{"compound": "Pb2SeI2", "space_group": "P-3m1", "method": "r2SCAN+rVV10", "static permittivity": 33.7}
{"compound": "Ru2Si", "space_group": "Pnma", "method": "r²SCAN", "volume [Å³ per atom]": 13.0}
{"compound": "LaThN2I", "space_group": "I4mm", "method": "Slack's formula on r2SCAN+rVV10's elastic constants", "lattice thermal conductivity at 300 K by Slack's formula [W/(m K)]": 3.2}
{"compound": "AgBrF", "space_group": "P4/mmm", "method": "r²SCAN", "least plasma energy over polarisations [eV]": 4.26, "share of sunlight that a flat surface absorbs [%]": 28, "plasmonic quality −ε1/ε2 at 1550 nm": 2.79, "reflectance at 1550 nm [%]": 89, "contrast of the reflectance between polarisations at 1550 nm [points]": 6}
{"compound": "ThAu", "space_group": "Cmcm", "method": "r²SCAN", "volume [Å³ per atom]": 26.1}
{"compound": "K4CdAs2", "space_group": "R-3m", "method": "r2SCAN+rVV10", "static permittivity": 7.7}
{"compound": "RaAgAu", "space_group": "P-6m2", "method": "anisotropic Eliashberg theory in PBEsol", "superconducting temperature by anisotropic Eliashberg theory [K]": 0.0}
{"compound": "post-perovskite CaPtO3", "method": "r²SCAN", "hole mass in the heaviest direction [mₑ]": 23.828, "holes' distance to the next band at their edge [eV]": 0.30}
{"compound": "LuMgPd2", "space_group": "R-3m", "method": "r²SCAN", "width of the hyperbolic range of photon energy [eV]": 0.00, "chroma C*": 9, "lightness L*": 81, "redness a*": 0.00, "yellowness b*": 9, "least plasma energy over polarisations [eV]": 5.81}
{"compound": "KLuInF7", "space_group": "Amm2", "method": "HSE06", "calculated least direct gap [eV]": 7.13}
{"compound": "BaI4", "space_group": "P21", "method": "r²SCAN", "volume [Å³ per atom]": 46.2}
{"compound": "GaCr3S6", "space_group": "R3", "method": "r²SCAN", "density [g/cm³]": 4.00, "energy above competing phases [meV/atom]": 64, "cohesive energy [eV/atom]": 4.03}
{"compound": "Nd2CoGaO6", "space_group": "R-3", "system": "spin-paired calculation", "method": "r2SCAN+U", "bulk modulus [GPa]": 202}
{"compound": "yavapaiite-type BaGe(PO4)2", "space_group": "C2/m", "method": "DD-r2SCANH with spin-orbit coupling", "excess of the least direct gap over the band gap by DD-r2SCANH [eV]": 0.13}
{"compound": "Ni5Ga3", "space_group": "Cmmm", "method": "a learned potential, quasi-harmonic to first order, on a structure that the potential relaxed and DFT didn't", "mean linear thermal expansion at 300 K by a learned potential [10⁻⁶/K]": 13.4, "mean Grüneisen parameter at 300 K by a learned potential": 2.03, "thermal pressure coefficient at 300 K by a learned potential [MPa/K]": 6.72, "thermal expansion along a at 300 K by a learned potential [10⁻⁶/K]": 21.0, "thermal expansion along b at 300 K by a learned potential [10⁻⁶/K]": -0.8, "thermal expansion along c at 300 K by a learned potential [10⁻⁶/K]": 20.0}
{"compound": "MnRhIrSi", "space_group": "R-3m", "method": "GGA-PBE", "energy of formation [eV per atom]": -0.45}
{"compound": "CaLa3ON3", "space_group": "I-43m", "method": "r2SCAN+rVV10", "density [g/cm³]": 6.12, "energy above competing phases [meV/atom]": 46, "cohesive energy [eV/atom]": 5.99}
{"compound": "NaLiB12C2", "space_group": "Pm", "method": "r²SCAN", "energy of formation [eV per atom]": -0.19}
{"compound": "CuInTe2", "space_group": "I-42d", "experiment": "volume 29.33 Å³/atom (diffraction)", "method": "r²SCAN", "volume [Å³ per atom]": 30.3}
{"compound": "(H3O)MgF3", "space_group": "R3", "method": "GGA-PBEsol", "volume [Å³ per atom]": 8.0}
{"compound": "Tl3BO3", "space_group": "P63/m", "experiment": "volume 20.09 Å³/atom (diffraction)", "method": "r2SCAN+rVV10", "volume [Å³ per atom]": 19.3}
{"compound": "Zr2PtN", "space_group": "Cmcm", "method": "r²SCAN", "spin polarisation of the current, negative for the minority spin [%]": 0.0, "lowest plasma frequency of any direction [eV]": 3.01, "highest plasma frequency of any direction [eV]": 5.16, "resistivity times mean free path [10⁻¹⁶ Ω m²]": 11.9, "resistivity times mean free path, along the best axis [10⁻¹⁶ Ω m²]": 8.8, "resistivity times mean free path, along the worst axis [10⁻¹⁶ Ω m²]": 19.3}
{"compound": "BaCuGa3", "space_group": "I4mm", "method": "r2SCAN+rVV10", "net moment [μB per atom]": 0.00}
{"compound": "Bi2ICl", "space_group": "C2/m", "method": "r2SCAN+D3", "net moment [μB per atom]": 0.00}